formula; symmetry; case; method; remark; result; experiment
ReO3-type WO3; -; uniaxial strain ε = +2.4% along [111]; DFT (r2SCAN); -; lowest zone-center optical phonon frequency (negative if imaginary) -290.0 1/cm; -
tetragonal CdCuO2; P4/mmm; -; DFT (PBE); without LO-TO splitting; highest optical phonon frequency at Γ 570 1/cm; -
monoclinic La8Co4O17; C2; -; PBE+U; -; atomic volume 13.4 A^3/atom; -
B2 AlRu; Pm-3m; -; DFT (PBE); -; atomic volume 13.5 A^3/atom; volume = 13.39 Å³/atom (diffraction)
monoclinic IrPdNi2Si4; Pm; -; DFT (r2SCAN); doubtful: it includes the strain energy of another functional's geometry; formation enthalpy -0.54 eV/atom; -
tetragonal Na2Ti2Sb2O; I4/mmm; +2.4% (110) biaxial strain; MACE-MPA-0 (machine-learned potential); -; atomic volume 21.2 A^3/atom; unstrained Na2Ti2Sb2O (I4/mmm): volume = 20.40 Å³/atom (diffraction)
CdI2-type MgI2; P-3m1; -; r²SCAN+D3(BJ); -; conduction-band effective mass 0.48 m_0; -
monoclinic HfNbN2; C2; -; DFT (r2SCAN); -; formation enthalpy -1.62 eV/atom; -
15R-ZnS; R3m; -; PET-MAD-S 1.6 (machine-learned potential); -; E − E(P63mc, form 1) 0.06 meV per atom; -
2H-WSe2; P63/mmc; -; r²SCAN+rVV10; -; "shear modulus (VRH average) 37.57 GPa; isotropic Young's modulus in the Voigt–Reuss–Hill (VRH) scheme 90.75 GPa; elastic stiffness c11 201.8 GPa; elastic stiffness c12 42.81 GPa; elastic stiffness c13 11.01 GPa"; WSe2 (P63/mmc): Young's modulus = 258.6 GPa (monolayer)
rhombohedral CdTiO3; R3c; -; SCAN; -; calculated Eg (direct) 2.996 eV; CdTiO3 (Pnma): band gap = 2.8 eV (powder, diffuse reflectance)
rhombohedral YInO3; R32; -; DFT (PBEsol); without LO-TO splitting; highest optical phonon frequency at Γ 578 1/cm; YInO3 (P63cm): highest zone-centre phonon = 611 cm⁻¹ (powder, 295 K, Raman)
monoclinic BAlN2; Cm; -; GW (G₀W₀@PBE); -; calculated Eg (direct) 6.029 eV; -
monoclinic In2Ga3Al3N8; Pm; -1.5% (001) biaxial strain; PET-OMAD-S (machine-learned potential); -; "total energy per atom referenced to zero strain 6.161 meV per atom; average in-plane normal stress (+ tensile, − compressive) -5.654 GPa"; -
tetragonal AgAu2N; P4/mmm; -; DFT (PBEsol); -; bulk modulus 108 GPa; -
cubic Mg4TiSnO8; F-43m; [110], [001] shear strain component = +4.5%; rigid-ion Morse (force field); -; "total energy per atom referenced to zero strain 6.309 meV per atom; τ_shear 4.003 GPa"; -